Calculated properties

ScRuFe2O6 (space group R3) / GGA-PBEsol / maximum site-projected spin moment: 3.510 Bohr magnetons
fluorite-type nickel disilicide, under 8 GPa / GGA-PBE / V/N: 13 Å^3/atom; vs experiment: NiSi2 (Fm-3m) at ambient pressure: volume 13.17 Å³/atom (diffraction)
Mg2Zn2S3Te (space group P3m1) / GGA-PBE / enthalpy of formation: -0.9 eV atom⁻¹
Ge₂SSe (space group R3̄m, No. 166) / GGA-PBEsol / enthalpy of formation: -0.3 eV atom⁻¹
AgPSe2 (space group C2/m) / r²SCAN / density: 5.224 g/cm^3 / average nearest-neighbor distance: 2.382 Å / cell length a: 8.469 Å / c lattice constant: 5.517 Å / interaxial angle β in the conventional cell: 96.93 deg / ⟨d⟩ from the Ag site to its 6 NNs: 2.916 Å
FeMnBa₂O₆ (space group P4/mmm, No. 123) / DFT-LDA (remark: doubtful: it includes the strain energy of another functional's geometry) / enthalpy of formation: -2.5 eV atom⁻¹
Cu (copper) (space group Fm3̄m, No. 225) / DFT-LDA / computed E_gap: 0.0 eV; vs experiment: band gap 0 eV (a metal, no gap)
InFeO₃ (space group R32, No. 155), under 4 GPa / SevenNet-l3i5 (machine-learned potential) / V/N: 12 Å^3/atom; vs experiment: InFeO3 (P63/mmc) at ambient pressure: volume 11.67 Å³/atom (296 K, diffraction)
CrWSb₂Cl₂ (space group P6̄m2, No. 187) / rev-vdW-DF2 / density: 6.832 g/cm^3 / average nearest-neighbor distance: 2.657 Å / cell length a: 3.317 Å / c lattice constant: 14.04 Å / ⟨d⟩ from the Cr site to its 6 NNs: 2.487 Å
TlAlCdTe₄ (space group I4̄, No. 82) / SevenNet-l3i5 (machine-learned potential) / enthalpy of formation: -0.3 eV atom⁻¹
PbSiGe₂ (space group P1, No. 1), 58% unlike-species pairs, P1 ordering / PET-OMat-S (machine-learned potential) / polycrystalline shear wave velocity: 2.130 km s⁻¹ / Debye temperature ΘD from the average sound velocity: 234.9 K
NbTaO₅ (space group Pmn2₁, No. 31) / MACE-MPA-0+D3(BJ) (machine-learned potential) / enthalpy of formation: -2.9 eV atom⁻¹
TiS (space group P63/mmc), +0.75% biaxial strain in the (0001) plane / PET-OMAD-S (machine-learned potential) / lowest q = 0 optical phonon frequency ν_opt (minus sign if imaginary): 236.0 cm⁻¹
Ge7C (space group Cm) / GGA-PBEsol / density: 5.474 g/cm^3 / average nearest-neighbor distance: 2.226 Å / cell length a: 12.64 Å / unit cell dimension b: 3.815 Å / c lattice constant: 6.646 Å / interaxial angle β in the conventional cell: 99.96 deg
Pt₂CoFe (space group F4̄3m, No. 216) / EAM (force field) / B0: 256 GPa
Ti₂S₃Se, two-dimensional crystal / HSE / computed E_gap: 1.2 eV